With PBE+D3, we obtain for InTe-II a lattice parameter along the a axis of 6.186 Å. In the lab, InTe (Fm-3m) shows a = 6.177 Å (298 K).

Calculations on millerite (NiS) (R3m) with r2SCAN yield a lattice parameter along the a axis of 9.580 Å and a cell length c of 3.160 Å. When NiS (R3m) is measured, a = 9.612 Å (millerite).

Calculations on full-Heusler Pd₂TiSn with LDA yield a lattice parameter along the a axis of 6.321 Å. In the lab, it shows a = 6.335 Å (cubic MnCu2Al-type full Heusler, 300 K, powder XRD).

Calculations on DyAs (Fm-3m) with AM05 yield a lattice parameter along the a axis of 5.732 Å. Experiment gives it a = 5.794 Å (NaCl type).

With r2SCAN, we obtain for phenakite-type Li₂MoO₄ a lattice parameter along the a axis of 14.334 Å and a cell length c of 9.541 Å. When it is measured, a = 14.24 Å.

Calculations on KBO2 (R-3c) with r2SCAN+rVV10 yield a lattice parameter along the a axis of 12.722 Å and a cell length c of 7.080 Å. Experimentally, it has a = 12.79, c = 7.33 Å.

With vdW-DF2, we obtain for triclinic K₂Mn(SO₄)₂·2H₂O (P-1) a lattice parameter along the a axis of 6.618 Å, a lattice constant b of 7.445 Å, a cell length c of 10.923 Å, a lattice angle α of 72.60 °, a β of 74.10 ° and an angle between the a and b axes of 69.88 °.

Calculations on marcasite-type RuP₂ with SCAN yield a lattice parameter along the a axis of 5.095 Å, a lattice constant b of 5.882 Å and a cell length c of 2.886 Å. In experiments on RuP2 (Pnnm), a = 5.117, b = 5.891, c = 2.871 Å (diffraction, on the paper's own axes).

With r2SCANh, we obtain for monoclinic Na₂Ti₃O₇ (P2₁/m) a lattice parameter along the a axis of 8.534 Å, a lattice constant b of 3.775 Å, a cell length c of 9.111 Å and a β of 101.73 °.

With r2SCAN, we obtain for RhSb3 (Im-3) a lattice parameter along the a axis of 9.314 Å. Measurements on it find a = 9.232 Å (unfilled skutterudite, powder).

With SCAN, we obtain for chalcopyrite ZnSnP₂ a lattice parameter along the a axis of 5.636 Å and a cell length c of 11.296 Å. Experimentally, it has a = 5.65, c = 11.3 Å (chalcopyrite, 298 K).

With LAK, we obtain for smithsonite (ZnCO3) (R-3c) a lattice parameter along the a axis of 4.677 Å and a cell length c of 15.102 Å. Experimentally, it has a = 4.653, c = 15.026 Å (smithsonite).